Calculated properties

| Compound | Symmetry | System | expt. | Method | Remark | Average volume per atom [Å^3/atom] |
|---|---|---|---|---|---|---|
| Sn2GeSTe2 | Cm | - | - | PET-OMat-S (machine-learned potential) | - | 29.0 |
| lithium arsenide Li3As | Pm-3n | - | Li3As (P63/mmc): volume = 16.27 Å³/atom (diffraction) | PET-OMAD-S+D3(BJ) (machine-learned potential) | - | 13.1 |
| magnesium iridium palladium germanide Mg4IrPdGe2 | P-6m2 | - | - | HISS | - | 17.3 |
| chalcopyrite CdSnAs2 | - | uniaxially strained by +3% along [110] | - | HISS | - | 28.1 |
| V2CSn MAX phase | P63/mmc | - | - | PBEsol | - | 13.1 |
| In7As2Sb5 | R3m | - | - | PET-OMAD-S+D3(BJ) (machine-learned potential) | - | 31.6 |
| scandium tin nitride ScSnN | P-6m2 | - | - | r2SCAN | - | 17.4 |
| MgTiFe4 intermetallic | F-43m | - | - | PBEsol | doubtful | 12.4 |
| r-BS | - | - | - | r²SCAN+rVV10 | - | 13.6 |
| TaGeSe2 | P-6m2 | - | - | LAK | - | 23.3 |
| Sr6Te3S2Se | C2 | - | - | PBEsol | - | 31.8 |
| TaNbPd2 intermetallic | P4/mmm | - | - | AM05 | - | 15.7 |